First-principles data

orthorhombic titanium monosilicide (TiSi) (No. 65), (001) in-plane biaxial strain of -1.5%
functional: DFT-LDA
remark: without LO-TO splitting
top zone-centre optical mode: 370 1/cm

orthorhombic GaAl$_{2}$N$_{2}$As (No. 44)
functional: DFT (PBE)
remark: without LO-TO splitting
top zone-centre optical mode: 639 1/cm

NbTa2O6 (P-3m1), -2.4% biaxial strain in the (0001) plane
functional: DFT (PBE)
remark: without LO-TO splitting
top zone-centre optical mode: 584 1/cm

PtLiSi (F-43m)
functional: DFT-LDA
remark: without LO-TO splitting
top zone-centre optical mode: 437 1/cm

FeRhPdAl (Pmmm)
functional: DFT (PBEsol)
remark: not the ground state; without LO-TO splitting
top zone-centre optical mode: 301 1/cm

tetragonal gallium(III) phosphate (GaPO$_{4}$) (No. 82)
functional: PBE+D3(BJ)-ATM
remark: without LO-TO splitting
top zone-centre optical mode: 1015 1/cm

orthorhombic ordered Al$_{0.5}$Ga$_{0.5}$BN$_{2}$ (No. 38), uniaxial strain ε = -1% along [001]
functional: DFT (PBEsol)
remark: without LO-TO splitting
top zone-centre optical mode: 942 1/cm

monoclinic NbW$_{3}$S$_{2}$Se$_{6}$ (No. 6)
functional: GFN1-xTB (tight binding)
remark: without LO-TO splitting
top zone-centre optical mode: 410 1/cm

monoclinic CuZnS$_{2}$ (No. 12)
functional: PW91
remark: without LO-TO splitting
top zone-centre optical mode: 326 1/cm

trigonal GeZnO$_{2}$ (No. 156)
functional: SevenNet-0 (machine-learned potential)
remark: without LO-TO splitting
top zone-centre optical mode: 484 1/cm

rhombohedral MoSeTe (No. 160), (0001) in-plane biaxial strain of +2.4%
functional: DFT-LDA
remark: without LO-TO splitting
top zone-centre optical mode: 314 1/cm

HfTi3O8 (C222)
functional: DFT (PBEsol)
remark: without LO-TO splitting
top zone-centre optical mode: 828 1/cm

trigonal ordered MoS$_{0.5}$SeTe$_{0.5}$ (No. 156), under 4 GPa pressure
functional: PBE+D3(BJ)
remark: without LO-TO splitting
top zone-centre optical mode: 435 1/cm

zinc-blende ZnS (F-43m), +1% biaxial strain in the (001) plane, other dimensions held
functional: DFT (PBEsol)
remark: without LO-TO splitting
top zone-centre optical mode: 272 1/cm
measured: unstrained ZnS (F-43m): highest zone-centre phonon 277 cm⁻¹ (Raman scattering at room temperature)

InAuO (P4/mmm)
functional: SevenNet-l3i5 (machine-learned potential)
remark: without LO-TO splitting
top zone-centre optical mode: 188 1/cm

rhombohedral ordered GaP$_{0.5}$As$_{0.5}$ (No. 160), keeping the In$_{2}$PAs lattice
functional: DFT (PBE)
remark: without LO-TO splitting
top zone-centre optical mode: 254 1/cm